Calculated properties

| Crystal | Space group | System | Functional | Remark | Calculated band gap [eV] | experiment |
|---|---|---|---|---|---|---|
| CGe3Si3Sn | No. 38 | +2% uniaxial strain along [010] | PW91+SOC | - | 0.00 | - |
| N2NaNb | No. 166 | - | GW (G₀W₀@PBE) | - | 1.62 | - |
| Co3Mn2Pd | No. 156 | +2.25% shear strain between [0001] and [11-20] | DFT (PBEsol) | - | 0.00 | - |
| NaSnClBr2 | P4/mmm | - | DFT (PBE) | - | 0.50 | - |
| SrNb3O6 | R3m | - | r2SCAN meta-GGA | - | 0.00 | - |
| ordered Sc0.25Ga0.25Al0.5N | No. 8 | at 10 GPa | HSEsol | - | 4.49 | - |
| NaPSn | No. 186 | +3% biaxial strain in the (10-10) plane | GW (G₀W₀@PBE) | - | 0.87 | unstrained NaPSn (P63mc): optical gap = 0.95 eV (from a Tauc plot for an indirect gap, at an unstated temperature, by diffuse reflectance) |
| ordered Cd0.5Hg0.5Cl0.75I1.25 | No. 25 | +2% biaxial strain in the (001) plane | HSE06@PBE | - | 2.07 | - |
| In3AlNSb3 | Pmm2 | +1% biaxial strain in the (001) plane | SCAN | - | 0.00 | - |
| AgBr2F3Na4 | No. 71 | - | DFT (PBE) | - | 1.64 | - |
| Na2Mg2CS | P4mm | - | WC | - | 0.58 | - |
| AlAsO4 (aluminum arsenate) | No. 82 | - | PBE0@PBE | - | 6.98 | - |
| α-Al2O3 | R-3c | -3.6% biaxial strain in the (0001) plane, other dimensions held | GW (G₀W₀@PBE) | - | 9.63 | unstrained Al2O3 (α (corundum), R-3c): band gap = 9.0 eV (approximate value) |
| CdMnSe2 | Cm | - | DFT-LDA | - | 0.64 | - |
| Si4TaTi2V | No. 47 | -1.2% biaxial strain in the (001) plane | DFT (PBEsol) | - | 0.00 | - |
| Na2O2Pt | No. 71 | -1.2% biaxial strain in the (001) plane | DFT (PBEsol) | - | 1.37 | - |
| zinc-blende Si0.5Ge0.5 | No. 216 | - | HSE06 hybrid DFT | - | 1.19 | Si0.5Ge0.5 (alloy, amorphous): optical gap = 1.45 eV (film, hydrogenated a-Si,Ge:H, about 50 at.% Ge, glow discharge, Tauc plot) |
| B1 hafnium nitride | - | +2.4% biaxial strain in the (001) plane | DFT (PBE) | - | 0.00 | unstrained HfN (Fm-3m): band gap = 0 eV (a metal, no gap) |
| ordered PtS1.25Se0.75 | No. 6 | - | GFN1-xTB (tight binding) | doubtful: it relaxed to a cell whose proportions differ from the given one's by over 8% | 0.00 | - |
| LaYO3 (lanthanum yttrium oxide) | No. 156 | at 5 GPa | GW (G₀W₀@PBE) | - | 5.69 | - |
| Bi2Ge2Te5 | No. 8 | +2% biaxial strain in the (010) plane | DFT-LDA | doubtful: the k-points may have missed a band edge, or a crossing of bands | 0.28 | - |
| ilmenite-type MgSnO3 | R-3 | - | DFT (PBEsol) | - | 2.52 | MgSnO3 (phase not stated): optical gap = 3.38 eV (film, direct allowed, spray-deposited from 1:1 Mg:Sn solution, annealed at 500 C, Tauc plot) |
| MnFeCoNi5 | Pmm2 | +1% biaxial strain in the (001) plane, other dimensions held | DFT (PBEsol) | - | 0.00 | - |
| NaSr2O6Br | Fm-3m | - | SCAN | - | 1.45 | - |